Simulation summary

rocksalt yttrium nitride [Fm-3m] (+0.8% uniaxial strain parallel to [110]) was studied in PET-OMat-S+D3(BJ) (machine-learned potential) (remark: without LO-TO splitting), where its highest phonon wavenumber at q = 0 (without LO–TO splitting) equals 199 cm⁻¹.
Mg4TiSnO8 [F-43m] was studied in r2SCAN, where its average electron effective mass equals 0.38 m₀.
YInGeSiO7 [P1] (-1% equibiaxial strain in (001)) was studied in PBE, where its strain energy per atom equals 1.771 meV/atom and its half-trace of the in-plane stress tensor (compression negative) equals -1.931 GPa.
ordered Hf0.25Zr0.75S2 [R-3m] was studied in MACE-MPA-0 (machine-learned potential), where its lowest ω_opt(Γ) (< 0 if imaginary) equals 39.72 cm⁻¹.
Within r2SCAN, ordered Hf0.25Ti0.75O2 [Cmmm] ((100)-plane biaxial strain: +3%, cell clamped out of plane) (remark: doubtful) is found to have an average electron effective mass of 1.19 m₀.
Within MACE-MPA-0 (machine-learned potential), CaPbRu2O6 [P4/mmm] is found to have a C44 of 49.98 GPa, a Poisson's ratio νH in the Hill approximation of 0.379, a speed of sound (longitudinal, polycrystalline) of 5.646 km s⁻¹, a shear sound speed (polycrystalline) of 2.495 km s⁻¹ and a Debye temperature derived from elastic moduli of 361.0 K.
A sheet of Sb2Se3 was studied in HSE06, where its theoretical minimum direct band gap equals 1.208 eV.
Ti4C3N [Pm-3m] was studied in PBEsol, where its a-axis length equals 4.271 Å, its crystal density equals 5.149 g/cm3, its nearest-neighbor distance averaged over all atoms equals 2.135 Å, its smallest first-neighbour distance of nitrogen equals 2.135 Å and its first-shell N bond distance (max.) equals 2.135 Å.
Within HSE06@PBE, Ge8Se3Te5 [Cm] (+3% biaxial strain in the (001) plane, other dimensions held) is found to have a theoretical minimum direct band gap of 0.831 eV.
ordered Si0.5Ge0.5 [C2/m] was studied in PBEsol (remark: doubtful), where its average electron effective mass equals 0.28 m₀.
TaMoS2Se2 [P-6m2] (-1.5% uniaxial strain parallel to [1-100]) was studied in PBE+D3(BJ), where its mean density of states in a window of roughly ±0.2 eV centred on EF equals 0.447 states/eV per atom, its strain energy per atom equals 2.590 meV/atom and its applied uniaxial stress (σ > 0 for tension) equals -2.764 GPa.
Within PBE, cubic zinc selenide (remark: without LO-TO splitting) is found to have a highest phonon wavenumber at q = 0 (without LO–TO splitting) of 195 cm⁻¹. As measured, ZnSe (F-43m) has a highest zone-centre phonon of 205 cm⁻¹ (zinc blende, powder, 300 K, Raman scattering).